Computed values

* GeC (Pm): DFT-PBE minimum first-shell coordination distance d<sub>min</sub> of Ge 2.031 Å, d<sub>max</sub> from Ge to its first coordination shell 2.231 Å
* MgCdGa4O8 (F-43m): DFT-PBEsol electron effective mass m* 0.24 m₀
* NbP (I4<sub>1</sub>md): DFT-PBE (remark: without LO-TO splitting) highest phonon wavenumber at q = 0 (without LO–TO splitting) 381 cm-1 [experimental value: highest zone-centre phonon = 389.2 cm⁻¹ (non-centrosymmetric body-centred tetragonal (NbAs type), single crystal, 300 K, polarized micro-Raman)]
* SrGdFe2O5 (Pmc21): PBE+U E<sub>f</sub> -2.57 eV atom⁻¹
* Ba<sub>2</sub>ZrTiO<sub>6</sub> (Fm-3m): SevenNet-0 (machine-learned potential) atomic volume 14.2 Å3/atom
* ordered Ge<sub>2.5</sub>Si<sub>0.5</sub>N<sub>4</sub> (F-43m): DFT-PBEsol electron effective mass m* 0.37 m₀
* alpha-Hg<sub>2</sub>MoO<sub>4</sub>, +0.8% uniaxial strain parallel to [001]: DFT (LDA) theoretical lowest direct bandgap 1.597 eV
* GaAlNAs (P3m1), ε<sub>biax</sub> = -1% in the (0001) plane: LAK (remark: doubtful: it includes the strain energy of another functional's geometry) strain energy 7.977 meV/atom
* InAu7O4 (C2/m), +3% biaxial strain in the (100) plane: DFT-PBE (remark: doubtful) unit-cell parameter a 6.845 Å, mean NN distance 2.112 Å, minimum first-shell coordination distance d<sub>min</sub> of O 2.065 Å, d<sub>max</sub> from O to its first coordination shell 2.115 Å
* ordered W<sub>0.5</sub>Mo<sub>0.5</sub>N (P-3m1): PET-OMat-S (machine-learned potential) (remark: without LO-TO splitting) highest phonon wavenumber at q = 0 (without LO–TO splitting) 569 cm-1
* HfO2 (P42/nmc), -1.5% biaxial strain in the (001) plane, other dimensions held: HSE06@PBE theoretical lowest direct bandgap 6.594 eV [experimental value: unstrained HfO2 (phase not stated): smallest direct gap = 5.9 eV]
* ordered Sn<sub>0.0625</sub>Si<sub>0.4375</sub>Ge<sub>0.5</sub> (P-4m2): GLLB-SC hole effective mass (harmonic mean over directions) 0.163 m₀
* Cu2PbGeS4 (I-4), -2.4% biaxial strain in the (001) plane: WC hole effective mass (harmonic mean over directions) 0.815 m₀
* YSc<sub>3</sub>InN<sub>5</sub> (Cm): DFT-PBE (remark: doubtful: it includes the strain energy of another functional's geometry) E<sub>f</sub> -1.37 eV atom⁻¹
* FeAl<sub>2</sub>F<sub>9</sub> (P-3m1), ε<sub>biax</sub> = -1% in the (0001) plane: DFT-PBE maximum local spin moment 4.187 Bohr magnetons, strain energy 1.627 meV/atom, mean in-plane stress σ<sub>∥</sub> (positive = tensile) -1.605 GPa
* In<sub>3</sub>GaSb<sub>2</sub>P<sub>2</sub> (Cmm2), under an applied pressure of 2 GPa: DFT-PBEsol atomic volume 27.3 Å3/atom
* La<sub>3</sub>Mg (Pm-3m): DFT-PBEsol lowest optical-branch frequency at the BZ center (negative for an imaginary mode) 26.02 cm-1
* HgSiS3, sheet: DFT (LDA) E<sub>f</sub> -0.23 eV atom⁻¹
* NaY<sub>2</sub>FeO<sub>6</sub> (R-3), -1.5% uniaxial strain parallel to [0001]: DFT-r2SCAN unit-cell parameter a 5.609 Å, c-axis length 12.65 Å, crystallographic density D<sub>x</sub> 5.096 g/cm3, mean NN distance 1.959 Å, minimum first-shell coordination distance d<sub>min</sub> of O 1.845 Å, d<sub>max</sub> from O to its first coordination shell 1.845 Å
* β-GaS (P6<sub>3</sub>/mmc): PBE+D3(BJ) atomic volume 21.5 Å3/atom [experimental value: volume = 21.57 Å³/atom (diffraction)]
* ordered Mg<sub>0.5</sub>Zn<sub>0.5</sub>O (P3m1), ε<sub>biax</sub> = +1% in the (0001) plane: revPBE atomic volume 12.7 Å3/atom
* BaZn<sub>2</sub>As<sub>2</sub> (Pnma), +1.5% uniaxial strain parallel to [100]: DFT (LDA) strain energy 0.635 meV/atom, σ<sub>uniaxial</sub> (tensile > 0) 0.806 GPa
* LuNi<sub>4</sub>Sn (F-43m), ε<sub>biax</sub> = -0.5% in the (001) plane: DFT-PBE DOS near E<sub>F</sub> (about ±0.2 eV) 0.849 states/eV per atom
* CuPt-ordered In<sub>0.5</sub>Al<sub>0.5</sub>P (R3m), ε<sub>biax</sub> = -1.5% in the (0001) plane: PBEsol+D3(BJ) strain energy 5.502 meV/atom, mean in-plane stress σ<sub>∥</sub> (positive = tensile) -2.568 GPa